Computed values

rhombohedral Zr3TiN4 (R-3m), biaxially strained by -3% in the (0001) plane / DFT-PBEsol / a-axis lattice constant: 3.070 Å / c: 31.73 Å / ρ_calc: 7.263 g/cc / mean NN distance: 2.196 Å / smallest first-neighbour distance of zirconium: 2.236 Å / maximum first-shell bond length around zirconium: 2.245 Å
monoclinic WMo3S4Te4 (Pm), (001) biaxial strain, ε_∥ = +1.5%, ε_⊥ = 0 / DFT (LDA) / electronic density of states near the Fermi level (within about 0.4 eV): 0.374 states/eV per atom
BiAlSb2Te6 (R3m) / optB88-vdW / average volume per atom: 33.3 Å3/atom
GaI3O9 (P63), +3.6% biaxial strain in the (0001) plane / DFT-PBE / a-axis lattice constant: 9.548 Å / c: 5.257 Å / ρ_calc: 4.756 g/cc / mean NN distance: 1.850 Å / smallest first-neighbour distance of gallium: 2.019 Å / maximum first-shell bond length around gallium: 2.035 Å; vs experiment: unstrained GaI3O9 (P63): a = 9.092, c = 5.286 Å (290 K, diffraction)